TiAu4 (I4/m, #87); HSE06; average volume per atom 17 Å³ per atom
Sr2LuAsO6 (Fm-3m, #225); MACE-MPA-0 (machine-learned potential); ΔHf -2.8 eV per atom
In3AlS6 (Cm), +2.4% shear strain between [100] and [010]; rVV10 (remark: doubtful: the cells may differ in a second way, such as a distortion that only some of them made, so their differences needn't come from the stated change); E_strained − E_unstrained -0.479 meV atom⁻¹; shear stress component 0.415 GPa
Mg2ZnAsClI2 (Pm); HSE06 (remark: doubtful: it includes the strain energy of another functional's geometry); E_mix (ref. Zn3AsClI2 and Mg3AsClI2, both Pm) -31.79 meV atom⁻¹
YAgS2 (C2, #5); HSE06; theoretical smallest direct gap 3.324 eV
K2CaH3F (Immm), -1% biaxial strain in the (001) plane; HSE06; softest optical mode frequency at q = 0 (negative if unstable) 64.11 cm^-1
K2PdSe2 (Immm, #71); LAK; theoretical band gap Eg 1.3 eV
LuAuGe (P6_3mc, #186), -2% uniaxial strain parallel to [1-100]; PBEsol; lattice parameter a 4.328 Å; c 7.054 Å; mass density 12.71 g cm⁻³; mean nearest-neighbor separation 2.686 Å; shortest Lu–X distance (X in the first shell) 2.887 Å; distance from lutetium to the furthest atom in its first coordination sphere 3.528 Å; vs measured: unstrained LuAuGe (P63mc): a = 4.378, c = 7.114 Å (diffraction)
KAgNaIrH6 (F-43m, #216); DD-RSH-CAM; theoretical band gap Eg 5.4 eV
La2PdCuGe2 (P-6m2, #187), at a pressure of 6 GPa; r²SCAN+SOC; DOS within ~0.2 eV of EF 0.579 states/eV per atom
AlSnTe3 (P-31m, #162); r²SCAN+rVV10; ΔHf -0.3 eV per atom
Ti2MoAl (P4/mmm, #123); SCAN+rVV10; DOS within ~0.2 eV of EF 0.612 states/eV per atom; average Fermi velocity 3.734 10⁵ m/s